Computed values

Crystal, Space group, Case, observed, Theory, Volume [A^3/atom]
LaOsSi, Pnma, no spin, -, DFT (r2SCAN), 19.4
EuOBr, P4/nmm, -, volume 20.57 Å³/atom (diffraction), DFT (PBE), 23.8
KLiS2O7, "P2, no. 3", -, -, hybrid DFT (HSE06), 16.8
CsReF8, P4/nmm, -, -, DFT (r2SCAN), 15.8
MgFe2CrO6, "Pna21, no. 33", -, -, DFT (r2SCAN), 10.3
NdPdCd2, "Cmcm, no. 63", -, -, DFT (PBE), 23.1
Sr2Be3O5, P321, -, -, DFT (r2SCAN), 12.4
ZnCN2, "P63/mmc, no. 194", -, "ZnCN2 (I-42d): volume 13.16 Å³/atom (293 K, diffraction)", r²SCAN+D4, 10.5
CsAg2ICl2, P21/m, -, -, r²SCAN+rVV10, 31.1
VB2, "P63/mmc, no. 194", -, "VB2 (P6/mmm): volume 7.93 Å³/atom (295 K, diffraction)", DFT (r2SCAN), 8.3
Ca2SbI, "R-3m, no. 166", -, -, r²SCAN+rVV10, 34.2
ScW7, Im-3m, -, -, DFT (r2SCAN), 16.2
TlNiCoSe2, "I-4m2, no. 119", -, -, DFT (r2SCAN), 20.5
Pa2NiSbP, "P63/mmc, no. 194", -, -, DFT (r2SCAN), 21.4
GaMoF6, R-3, -, -, r²SCAN+U, 12.7
Na2MgTe2, "P-3m1, no. 164", -, -, r²SCAN+rVV10, 28.4